Simulation summary

[HSE12+SOC] Ba2Sr2Bi2O (I4/mmm): elastic constant C33 = 57.66 GPa, elastic constant C44 = 22.16 GPa, highest zone-centre vibration of the computed cell = 224.4 cm⁻¹, Poisson's ratio (Hill average) = 0.247, longitudinal speed of sound in a polycrystal = 3.348 km/s, transverse speed of sound in a polycrystal = 1.941 km/s
[optB88-vdW] CrN (P-62m): volume = 9.0 Å³/atom; vs lab value: CrN (Fm-3m): volume 8.92 Å³/atom (diffraction)
[WC] GaSc2AlN4 (Pmmm): calculated band gap = 0.47 eV
[hybrid DFT (HSE06)] alumina (R3m, rhombohedral), +1.2% isotropic strain within the (10-10) plane: lattice constant c = 17.52 Å, density = 3.708 g/cm³, mean distance to the nearest neighbour = 1.861 Å, shortest distance from O to its first shell of neighbours = 1.734 Å, longest distance from O to its first shell of neighbours = 2.005 Å, strain normal to the (10-10) plane = -0.984 %; vs lab value: unstrained Al2O3 (phase not stated): density 3.98 g/cm³
[MACE-MPA-0 (machine-learned potential)] MgZr2In (Fmmm): volume = 22.1 Å³/atom
[hybrid DFT (HSE06)] GaNb5 (P2/m, monoclinic), uniaxial strain ∥ [100]: -1.5%: calculated band gap = 0.00 eV
[hybrid DFT (HSE06)] RaS2 (C2/c, monoclinic), +1.6% isotropic strain within the (001) plane: volume = 32.5 Å³/atom
[DFT-PBEsol] InSc2YN (P4/mmm, tetragonal), +1.5% [110] uniaxial strain, lateral dimensions fixed: lowest optical phonon at the zone centre (negative if imaginary) = 111.2 cm⁻¹